Calculated properties

Compound	Space group	Case	Functional	Remark	Result	experiment
Ca₃SeC₃	P6̄m2	-1% biaxial strain in the (0001) plane	HLE17	-	theoretical band gap 1.60 eV	-
Ti₂InC MAX phase	-	-	PBEsol	-	V/N 14.7 Å3/atom	-
TaWV₂S₈	Pmm2	-	r2SCAN+D3(BJ)	-	enthalpy of formation -1.11 eV/atom	-
Li₂Na₂SeTe	P4mm	-	PBEsol	-	lowest zone-center optical phonon frequency (negative if imaginary) -141.4 cm⁻¹; ε∞ (isotropic average) 5.323; orientationally averaged refractive index in the long-wavelength limit 2.307	-
CrAu₅	C2/m	-	PBEsol	not the ground state	V/N 16.6 Å3/atom	-
potassium indium double tungstate	P3̄m1	-	PBEsol	-	V/N 17.9 Å3/atom	KInW2O8 (P-3c1): volume 17.56 Å³/atom (diffraction)
Ta₅MoCN₅	P3m1	-	r2SCAN	-	mean density of states in a window of roughly ±0.4 eV centred on EF 0.233 states/eV per atom	-
WMoPtAl9	P312	-	PBEsol	-	B0 143 GPa	-
silicon monophosphide	P3̄m1	+1% biaxial strain in the (0001) plane, other dimensions held	LDA	doubtful: the gap is so narrow that the bands may be crossed or inverted	theoretical band gap 0.02 eV	unstrained SiP (Cmc21): band gap 1.71 eV
Au6InSn	P-6m2	-	GAM	doubtful: it relaxed to a cell whose proportions differ from the given one's by over 8%	enthalpy of formation -0.11 eV/atom	-
PtCuNi2	P4/mmm	-	HSE06	-	theoretical band gap 0.00 eV	-
YHf₂N₃	P3̄m1	-	MACE-MPA-0 (machine-learned potential)	-	G_Hill 129.1 GPa; Young's modulus (Voigt–Reuss–Hill average) 325.6 GPa; second-order elastic constant C11 399.6 GPa; second-order elastic constant C12 136.3 GPa; second-order elastic constant C13 150.4 GPa; second-order elastic constant C33 366.5 GPa	-
Ga₂AlBP₄	Amm2	-	GFN1-xTB (tight binding)	without LO-TO splitting	highest optical phonon frequency at Γ 499 cm⁻¹	-
2H-carborundum	-	+6.75% shear strain between [11-20] and [1-100]	r2SCAN	without LO-TO splitting	highest optical phonon frequency at Γ 849 cm⁻¹	unstrained SiC (3C (zinc blende), F-43m): highest zone-centre phonon 797.5 cm⁻¹ (292 K, FTIR reflectance)
Cs₃Au₂I	Immm	-3% uniaxial strain along [001]	PBEsol	-	strain-induced change in total energy 0.998 meV per atom; uniaxial stress (tension positive) -0.213 GPa	-
CrVO4-type GaPO4	Cmcm	-	SOGGA11	-	V/N 11.1 Å3/atom	GaPO4 (P3121): volume 12.60 Å³/atom (173 K, diffraction)